[DFT-r2SCAN] HfZr3N4 (P4/mmm, #123): bulk modulus = 267 GPa
[PBE0@PBE] GaAl2N3 (P-3m1, #164): theoretical smallest direct gap = 6.175 eV; vs experimental value: GaAl2N3 (alloy, P63mc): band gap = 4.87 eV (film, optical transmittance and reflectance)
[HSE06@PBE] alpha-B (R-3m), at 2.5 GPa: theoretical smallest direct gap = 2.220 eV; vs experimental value: B (amorphous): smallest direct gap = 2.08 eV (298 K, onset of direct absorption, tentative assignment, 0.37 um film, optical absorption)
[revPBE+D3] zinc-blende AlP (F-43m): volume = 20 Å³ per atom
[DFT-r2SCAN] antifluorite Ca2Si: theoretical band gap = 0.8 eV; vs experimental value: Ca2Si (Pnma): band gap = 0.9 eV (298 K)
[PET-OMat-S (machine-learned potential)] c-BN, (110) in-plane biaxial strain of +2%: volume = 6 Å³ per atom; vs experimental value: unstrained BN (F-43m): volume = 5.91 Å³/atom (diffraction)
[DFT-PBEsol] HfVGe2 (P4/mmm, #123) (remark: not the ground state): density of states within about 0.2 eV of the Fermi level = 0.826 states/eV per atom, mean Fermi velocity = 2.517 10⁵ m/s, spin polarisation near the Fermi level = 35.73 %, shear modulus (Hill average) = 28.74 GPa, Young's modulus (Hill average) = 79.73 GPa, elastic constant C11 = 161.7 GPa
[DFT-r2SCAN] beta-LiAl (Fd-3m), -3% uniaxial strain along [111]: phonon-limited resistivity at 300 K = 29 μΩ cm; vs experimental value: unstrained LiAl (Fd-3m): resistivity = 21 μΩ cm (295 K)
[DFT-PBEsol] rocksalt ScSb (Fm-3m, #225), ε_biax = +1% in the (110) plane, all other strains zero (remark: without LO-TO splitting): highest zone-center phonon = 216 cm⁻¹
[DFT-PBEsol] BaCd3O4 (Pm-3m, #221): bulk modulus = 112 GPa
[PET-OMAD-S (machine-learned potential)] HgAs2O6 (P-31m) (remark: without LO-TO splitting): highest zone-center phonon = 700 cm⁻¹
[DFT-PBEsol] Hf4CN3 (Pm-3m, #221) (remark: doubtful): density of states within about 0.4 eV of the Fermi level = 0.258 states/eV per atom, energy of mixing from HfC and HfN in the Fm-3m structure = -38.06 meV/atom
[DFT-PBEsol] rutile SnO2 (P42/mnm), -3% biaxial strain in the (001) plane: energy relative to the unstrained cell = 21.69 meV/atom, mean in-plane stress, positive in tension = -9.430 GPa
[LAK] L12 HfRh3: theoretical band gap = 0.0 eV; vs experimental value: band gap = 0 eV (Cu3Au type, a metal, no gap)
[DFT-PBE] TaRuAgAl (I-4m2, #119): volume = 16 Å³ per atom
[DFT-PBEsol] Na (Im-3m), started as bcc (remark: doubtful): volume = 35 Å³ per atom; vs experimental value: volume = 37.71 Å³/atom (5 K, diffraction)
[DFT-PBEsol] InGa3P4 (P-4m2, #115) (remark: doubtful): electron effective mass = 0.10 electron masses
[DFT-PBE] rock-salt CsH (Fm-3m): shear modulus (Hill average) = 6.89 GPa, Young's modulus (Hill average) = 16.55 GPa, elastic constant C11 = 21.22 GPa, elastic constant C12 = 3.21 GPa, elastic constant C44 = 5.75 GPa
[GFN1-xTB (tight binding)] zincblende BAs, (111) in-plane biaxial strain of -1.2%: hole mass (harmonic mean over directions) = 0.204 m_e, energy relative to the unstrained cell = 4.852 meV/atom, mean in-plane stress, positive in tension = -5.082 GPa
[DFT-PBEsol] hexagonal LaCl3 (P63/m), -3% biaxial strain in the (0001) plane (remark: without LO-TO splitting): highest zone-center phonon = 262 cm⁻¹; vs experimental value: unstrained LaCl3 (P63/m): highest zone-centre phonon = 217 cm⁻¹ (Raman scattering)
[HSE06@PBE] GaAlN2 (P4/mmm), at 5 GPa: theoretical band gap = 2.5 eV
[DFT-PBEsol] Cd3SnSe4 (P4/mmm, #123): elastic constant C33 = 129.9 GPa, elastic constant C44 = 23.94 GPa, Poisson's ratio (Hill average) = 0.310, longitudinal speed of sound in a polycrystal = 3.911 km/s, transverse speed of sound in a polycrystal = 2.052 km/s, elastic Debye temperature = 239.3 K
[DFT-PBEsol] InZnSb (P4/nmm, #129), at the lattice parameters of NaZnSb: resistivity times mean free path, ρλ (along c) = 15.17 10⁻¹⁶ Ω m²
[DFT-r2SCAN] VTiC (R3m, #160): density of states within about 0.2 eV of the Fermi level = 0.828 states/eV per atom, mean Fermi velocity = 2.855 10⁵ m/s, Drude plasma energy (mean over directions) = 4.282 eV, Drude plasma energy (in the basal plane) = 4.087 eV, Drude plasma energy (along c) = 4.648 eV, resistivity times mean free path, ρλ (mean over directions) = 9.144 10⁻¹⁶ Ω m²
[DFT-PBEsol] zincblende CdS (F-43m, #216), (110) in-plane biaxial strain of +1.5%: density = 4.789 g/cm³, mean distance to the nearest neighbour = 2.532 Å, shortest distance from S to its first shell of neighbours = 2.532 Å, longest distance from S to its first shell of neighbours = 2.538 Å, strain normal to the (110) plane = -1.495 %; vs experimental value: unstrained CdS (cubic, F-43m): density = 4.82 g/cm³
[SCAN] AgCuAl (F-43m, #216): density of states within about 0.2 eV of the Fermi level = 0.370 states/eV per atom, mean Fermi velocity = 11.94 10⁵ m/s
[WC] rhombohedral Sb (R-3m, #166), (10-10) in-plane biaxial strain of +2% (remark: doubtful): density of states within about 0.2 eV of the Fermi level = 0.089 states/eV per atom
[PET-OMAD-S (machine-learned potential)] B2 CsI: Poisson's ratio (Hill average) = 0.226, longitudinal speed of sound in a polycrystal = 2.203 km/s, transverse speed of sound in a polycrystal = 1.311 km/s, elastic Debye temperature = 120.9 K; vs experimental value: Poisson's ratio = 0.26 (CsCl type), longitudinal speed of sound = 2.225 km/s (CsCl type, 286 K, Hill average from single-crystal constants, ultrasonic pulse), transverse speed of sound = 1.267 km/s (CsCl structure, polycrystal, derived from elastic constants and density, VRH average), Debye temperature = 100 K
[DFT-PBE] BP (P-6m2, #187): density of states within about 0.2 eV of the Fermi level = 0.309 states/eV per atom, mean Fermi velocity = 14.10 10⁵ m/s, energy relative to the zinc blende structure = 1302 meV/atom
[DFT (LDA)] fcc Ti, at 4 GPa: volume = 16 Å³ per atom; vs experimental value: Ti (P63/mmc) at ambient pressure: volume = 17.66 Å³/atom (diffraction)
[DFT-PBEsol] HgZnSe2 (P3m1, #156): lowest optical phonon at the zone centre (negative if imaginary) = 28.72 cm⁻¹
[DFT-PBEsol] TiAu (P4/nmm, #129), at the lattice parameters of TiCu: phonon-limited resistivity at 300 K = 9 μΩ cm